DFT results

With Stillinger-Weber (force field), we obtain for ZnCdSe₂ (R3m, rhombohedral) (periodic 2/2 multilayer) an arithmetic mean of the Voigt and Reuss shear moduli of 29.99 GPa, a Hill-averaged Young's modulus of 77.16 GPa, a νH of 0.286, a polycrystalline longitudinal elastic wave velocity vl of 4.247 km s⁻¹, an isotropic aggregate VS of 2.323 km s⁻¹ and a θD from the mean sound velocity of 263.5 K.
With HSE06, we obtain for Mn4Fe2AlGa (Pmmm) (2 + 2 superlattice) a theoretical bandgap energy of 0.00 eV.
Calculations on ScInAl2Sb4 (P3m1) (2 + 2 superlattice) with PBEsol yield a DOS within ~0.4 eV of EF of 0.365 states/eV per atom.
Measurements on MoO3 (Pnma) find a volume of 12.69 Å³/atom (diffraction). Calculations on molybdic oxide (MoO₃) (P6₃, hexagonal) with HSE06 yield a V/N of 12.3 Å³/atom.
With PBEsol, we obtain for MgZnC (F4̄3m, cubic) (periodic 1/1 multilayer) (remark: doubtful) an εs of 20.3.
With PET-OMAD-S (machine-learned potential), we obtain for BiInAsP (R3m, rhombohedral) (periodic 4/4 multilayer) a V/N of 23.4 Å³/atom.
With PBEsol, we obtain for TaFe₂Ni₂Zn (Imm2, orthorhombic) (periodic 1/1 multilayer) a mean interatomic distance between nickel and its 6 nearest neighbouring atoms of 2.341 angstrom.
Calculations on MnAsTe₂ (P3̄m1, trigonal) (periodic 3/3 multilayer) with PET-OMat-S (machine-learned potential) yield a V/N of 25.0 Å³/atom.
With MVS, we obtain for Ni₄SnBiSb₂ (Pmm2, orthorhombic) (periodic 1/1 multilayer) a DOS within ~0.4 eV of EF of 0.498 states/eV per atom.
With PBEsol, we obtain for BaGaSnH (P3m1, trigonal) a formation energy from the elements of -0.56 eV per atom.
Calculations on CuAl2-type dichromium boride with mBEEF (remark: doubtful: it includes the strain energy of another functional's geometry) yield a formation energy from the elements of -0.10 eV per atom.
With MGGAC, we obtain for B₂AsP (P4̄m2, tetragonal) (periodic 2/2 multilayer) a strong-absorption edge at α = 10 × 10⁴ cm⁻¹ of 4.131 eV, a reflectance R at λ = 589 nm of 24.55 %, a refractive index at 589 nm of 2.964, an extinction coefficient at 589 nm of 0.002, a refractive index at 193 nm of 5.051 and an extinction coefficient at 193 nm of 2.958.
Experiment gives V3Sn (Pm-3n) a = 4.984 Å (A15). Calculations on A15 V₃Sn with r2SCAN yield a length of lattice vector a of 4.935 angstrom, a theoretical density of 7.502 g/cm3, an average distance from each atom to its closest neighbor of 2.540 angstrom and a mean interatomic distance between vanadium and its 14 nearest neighbouring atoms of 2.868 angstrom.
With PET-MAD-S 1.6 (machine-learned potential), we obtain for Zr₄CN₂ (I4̄m2, tetragonal) a V/N of 14.2 Å³/atom.
As measured, BaBiO3 (C2/m) has a = 6.182, b = 6.136, c = 8.663 Å (monoclinic distorted perovskite, ceramic, 300 K, X-ray powder diffraction, on the paper's own axes). As measured, BaBiO3 (orthorhombic) has a density of 7.88 g/cm³. With HSE06, we obtain for monoclinic barium bismuth oxide (C2/m, monoclinic) a length of lattice vector a of 10.61 angstrom, a cell parameter along the b axis of 6.138 angstrom, a c of 6.185 angstrom, a theoretical density of 7.968 g/cm3, an average distance from each atom to its closest neighbor of 2.246 angstrom and a ∠(a, c) of the conventional cell of 125.3 deg.
In the lab, GeSe2 (amorphous) shows a shear modulus of 11 GPa and a Young's modulus of 27.5 GPa. Calculations on germanium(IV) selenide (GeSe₂) (I4̄2d, tetragonal) with r2SCAN yield an arithmetic mean of the Voigt and Reuss shear moduli of 12.93 GPa, a Hill-averaged Young's modulus of 31.88 GPa, an elastic stiffness constant C11 of 37.12 GPa, an elastic stiffness constant C12 of -0.09 GPa, an elastic stiffness constant C13 of 21.01 GPa and an elastic stiffness constant C33 of 37.21 GPa.